DFT results

1. cubic niobium nitride, at 12 gigapascals: rVV10 computed bandgap energy 0.0 eV [observed: NbN (δ, cubic, Fm-3m) at ambient pressure: band gap 0 eV (a metal, no gap)]
2. Ga2SeS (P63mc), -1.5% biaxial strain in the (0001) plane, other dimensions held: HSE06@PBE computed bandgap energy 2.1 eV
3. AsAu₃S₃ (R3c): PBE0 computed bandgap energy 2.7 eV
4. Ga2AlBN4 (P3m1), at 4 GPa: HSE06@PBE computed bandgap energy 4.5 eV
5. Mn3AlC (Pm-3m), at 5 GPa: DFT (PBEsol) computed bandgap energy 0.0 eV
6. ferroelectric lithium niobate (R3c): HSE06@PBE computed bandgap energy 5.5 eV [observed: optical gap 3.95 eV (taking the gap as indirect, at an unstated temperature, by optical absorption, on a near-stoichiometric single crystal)]
7. rock-salt germanium monosulfide (Fm-3m), at 15 gigapascals: SCAN computed bandgap energy 0.0 eV [observed: GeS (orthorhombic layered, Pnma) at ambient pressure: band gap 1.69 eV (80 K, optical absorption)]
8. cubic cadmium selenide (F-43m), uniaxial [110] strain of +1%, laterally clamped: PBE0 computed bandgap energy 2.0 eV [observed: unstrained CdSe (zincblende, F-43m): band gap 1.7 eV (300 K)]